Computed values

crystal & space group & system & functional & remark & result & measured \\
\hline
V-Cr-Mn compound V$_8$CrMn & C2/m, #12 & - & MACE-MPA-0 (machine-learned potential) & - & bulk modulus B 208 GPa & - \\
sodium mercury fluoride NaHgF$_3$ & R3c, #161 & - & HSE & - & average electron effective mass 0.49 m_0 & - \\
Sr$_2$Ti$_2$Sb$_2$OF$_2$ & I4/mmm, #139 & (001) in-plane biaxial strain of +2% & optB88-vdW & - & volume per atom 20 A^3/atom & - \\
Sr3Ag2Zn2As4 & P-3m1 & - & GGA-PBEsol & - & volume per atom 23 A^3/atom & - \\
Ni-Ag-Cu-In compound Ni$_2$AgCuIn$_2$ & P$\bar{6}$m2, #187 & - & r²SCAN & - & formation enthalpy 0.1 eV per atom & - \\
Fe3Co4Sn2 & P-3m1 & - & GGA-PBEsol & - & theoretical band-gap energy 0.0 eV & - \\
magnesium cadmium zinc oxide Mg$_3$Cd$_2$Zn$_3$O$_8$ & Cm, #8 & - & LDA & - & average electron effective mass 0.18 m_0 & - \\
barium lanthanum aluminum oxide BaLaAlO$_4$ & I4mm, #107 & - & GGA-PBEsol & - & bulk modulus B 147 GPa & - \\
C$_9$Fe$_3$O$_9$Te$_2$ & P$\bar{1}$, #2 & 1 GPa & LDA & - & theoretical direct band gap 1.827 eV & - \\
MnP-type ZrTe & Pnma & - & GGA-PBEsol & - & D(E) averaged from about 0.2 eV below to about 0.2 eV above E$_F$ 0.409 states/eV per atom & - \\
alpha-cristobalite SiO2 & P41212 & - & GLLB-SC & - & hole effective mass m$_h$* harmonically averaged over directions 2.307 m_0 & - \\
Hg2Zn5Se2Te5 & R3m & - & PET-OMat-S (machine-learned potential) & - & formation enthalpy -0.4 eV per atom & - \\
C & I4/mmm & - & HISS & - & D(E) averaged from about 0.2 eV below to about 0.2 eV above E$_F$ 0.207 states/eV per atom; ⟨v$_F$⟩ 12.86 10⁵ m/s & - \\
strontium hafnium lead oxide SrHfPb$_2$O$_6$ & P4mm, #99 & - & r²SCAN & - & theoretical direct band gap 1.979 eV & - \\
lithium iridium lead oxide LiIrPb$_2$O$_6$ & R3, #146 & - & HSE & - & formation enthalpy -1.0 eV per atom & - \\
wurtzite-derived Mg$_2$PN$_3$ & - & +0.75% uniaxial strain parallel to [001] & HSE & - & largest Mg–ligand distance in the first coordination shell 2.132 Å; mean transverse normal strain -0.196 % & - \\
wurtzite CdO & P63mc & - & GGA-PBEsol & - & volume per atom 16 A^3/atom & CdO (Fm-3m): volume 12.95 Å³/atom (diffraction) \\
C$_{22}$H$_{24}$S$_2$ & P$\bar{1}$, #2 & 2 GPa & HSE06+D3 & - & largest H–ligand distance in the first coordination shell 1.095 Å; relative volume change -11.89 % & - \\
Au-Pt compound Au$_2$Pt$_7$ & P$\bar{3}$1m, #162 & fixed Ru$_2$Pt$_7$ cell & GGA-PBEsol & - & D(E) averaged from about 0.2 eV below to about 0.2 eV above E$_F$ 1.251 states/eV per atom; VRH shear modulus G 77.85 GPa; Young's modulus (Voigt–Reuss–Hill average) 217.1 GPa; C$_{11}$ 464.2 GPa; C$_{12}$ 278.4 GPa; C$_{13}$ 276.3 GPa & - \\
AgSnZnMnSe4 & C2 & spins up-up-down & HISS & - & net magnetization 0.2 μB per atom & - \\
Sc2Rh4PbAl & P4/mmm & - & GGA-PBEsol & - & bulk modulus B 170 GPa & - \\
SrB$_2$O$_4$ & Cccm, #66 & - & GGA-PBEsol & - & lowest optical phonon frequency at Γ (imaginary shown as negative) 45.35 1/cm; threshold energy for strong absorption (10 per micrometer) 8.063 eV; R(589 nm) 7.537 %; index of refraction at 589 nm 1.757; imaginary refractive index (589 nm) 0.000; index of refraction at 193 nm 1.969 & SrB2O4 (Pbcn): refractive index 1.65 (powder, at 589 nm, middle principal value, grain immersion) \\
Ga$_6$Al$_2$Se$_5$S$_3$ & P3m1, #156 & (0001) in-plane biaxial strain of -1.5% & HSE06+D3 & - & volume per atom 23 A^3/atom & - \\
Ag-Pt-Cu compound AgPtCu$_2$ & P2/c, #13 & (001) in-plane biaxial strain of +2% & PET-MAD-S 1.6 (machine-learned potential) & - & volume per atom 14 A^3/atom & - \\
Mg-Zr-Ru-Rh compound MgZrRuRh & P$\bar{4}$2m, #111 & - & GGA-PBEsol & - & D(E) averaged from about 0.4 eV below to about 0.4 eV above E$_F$ 0.520 states/eV per atom; VRH shear modulus G 74.09 GPa; Young's modulus (Voigt–Reuss–Hill average) 193.0 GPa; C$_{11}$ 268.9 GPa; C$_{12}$ 117.5 GPa; C$_{13}$ 108.2 GPa & - \\
vanadium selenide VSe & Cmcm, #63 & -1.5% uniaxial strain parallel to [010] & GGA-PBEsol & - & volume per atom 17 A^3/atom & unstrained VSe (P63/mmc): volume 16.59 Å³/atom (diffraction) \\
Pb$_3$P$_2$O$_8$ & C2/m, #12 & - & rev-vdW-DF2 & doubtful: it relaxed to a cell whose proportions differ from the given one's by over 8% & hole effective mass m$_h$* harmonically averaged over directions 1.765 m_0 & - \\
Bi$_2$Ga$_2$Te$_3$S$_3$ & Pm, #6 & - & HSE06+D3 & - & average distance from the Ga site to its first coordination shell 2.631 Å & - \\
calcium lutetium silicide CaLuSi$_2$ & Amm2, #38 & - & GGA-PBEsol & without LO-TO splitting & maximum zone-center phonon frequency (no LO-TO splitting) 379 1/cm & - \\
Zr-Ru-Ni-Ga compound Zr$_4$Ru$_2$NiGa & R$\bar{3}$m, #166 & - & GGA-PBEsol & - & formation enthalpy -0.5 eV per atom & - \\
CaGe$_2$O$_5$ & P$\bar{1}$, #2 & under biaxial strain of +3% in the (010) plane, other dimensions fixed & HSE & - & avg. NN distance r$_{NN}$ 1.859 Å; minimum distance from Ca to its nearest neighbors 2.324 Å; largest Ca–ligand distance in the first coordination shell 3.230 Å & - \\
Ga3Al2P4Sb & R3m & - & SevenNet-0 (machine-learned potential) & - & C$_{44}$ 20.33 GPa; Poisson's ratio (Voigt–Reuss–Hill average) 0.334; H$_V$ (empirical estimate) 3.849 GPa; v$_L$ (polycrystal) 5.189 km/s; transverse acoustic velocity v$_T$ in polycrystalline form 2.588 km/s; Θ$_D$ (elastic) 307.6 K & - \\